rock-salt ScN
functional: r2SCAN
atomic volume: 11.5 Å³ per atom
measured: volume = 11.46 Å³/atom (diffraction)

In3AlGaN2As3 (Cm)
functional: SevenNet-l3i5 (machine-learned potential)
atomic volume: 20.5 Å³ per atom

Si2N2O (Cmc21)
functional: PET-MAD-S 1.6 (machine-learned potential)
atomic volume: 11.9 Å³ per atom
measured: volume = 11.81 Å³/atom (diffraction)

ZrVF6 (zirconium vanadium fluoride) (I4/mmm)
functional: PBEsol
atomic volume: 16.5 Å³ per atom
measured: ZrVF6 (Fm-3m): volume = 16.74 Å³/atom (diffraction)

RuPt intermetallic (R-3m), (0001) in-plane biaxial strain of -0.5%
functional: PET-MAD-S 1.6 (machine-learned potential)
atomic volume: 14.2 Å³ per atom

La2IrIn8 intermetallic (P4/mmm)
functional: vdW-DF-cx
atomic volume: 24.6 Å³ per atom
measured: volume = 24.79 Å³/atom (293 K, diffraction)

Mo3Co3Ge2Si (P-6)
functional: LDA
atomic volume: 12.7 Å³ per atom

BiSbTe3 (R3m)
functional: LDA
atomic volume: 32.2 Å³ per atom

CoPtNi6 intermetallic (P4/mmm)
functional: PBEsol
atomic volume: 11.0 Å³ per atom

C15 ThRu2, (001) in-plane biaxial strain of +1%
functional: PBEsol
atomic volume: 18.1 Å³ per atom
measured: unstrained ThRu2 (Fd-3m): volume = 18.67 Å³/atom (diffraction)

Ga5AlAs5Sb (P3m1)
functional: PET-OMat-S (machine-learned potential)
atomic volume: 24.8 Å³ per atom

AlBNP (P3m1), (0001) in-plane biaxial strain of -1%
functional: PBE
atomic volume: 11.4 Å³ per atom

Ta3NbTi2C6 (Pm), +1.5% biaxial strain in the (001) plane
functional: PBE
atomic volume: 11.1 Å³ per atom

FePd (R-3m)
functional: PBE
atomic volume: 14.0 Å³ per atom

α-quartz GeO2 (P3221), -2% biaxial strain in the (10-10) plane
functional: PET-OMat-S (machine-learned potential)
atomic volume: 14.0 Å³ per atom
measured: unstrained GeO2 (P3121): volume = 13.54 Å³/atom (298 K, diffraction)

La2Al3Pb intermetallic (Pmm2)
functional: r2SCAN
atomic volume: 26.7 Å³ per atom

W3TiSi5 (tungsten titanium silicide) (Cm)
functional: MACE-MPA-0 (machine-learned potential)
atomic volume: 14.3 Å³ per atom

rock-salt SrSe (Fm-3m)
functional: SCAN
atomic volume: 30.8 Å³ per atom
measured: volume = 30.23 Å³/atom (diffraction)

cubic CsCdCl3 (Pm-3m), +3% biaxial strain in the (001) plane
functional: PBE+D3
atomic volume: 31.0 Å³ per atom
measured: unstrained CsCdCl3 (Pm-3m): volume = 28.12 Å³/atom (diffraction)

Na3PS2Se2 (Fmm2)
functional: PBE
atomic volume: 23.7 Å³ per atom

ilmenite ZnSnO3
functional: PET-MAD-S 1.6 (machine-learned potential)
atomic volume: 11.4 Å³ per atom

SnPtSe4 (tin platinum selenide) (P2/m)
functional: r2SCAN+D3(BJ)
atomic volume: 23.6 Å³ per atom

HgZnSSe (R3m), +2% [0001] uniaxial strain
functional: PBEsol
atomic volume: 24.1 Å³ per atom

CoPdGe2 (Pmn21)
functional: PBEsol
atomic volume: 14.3 Å³ per atom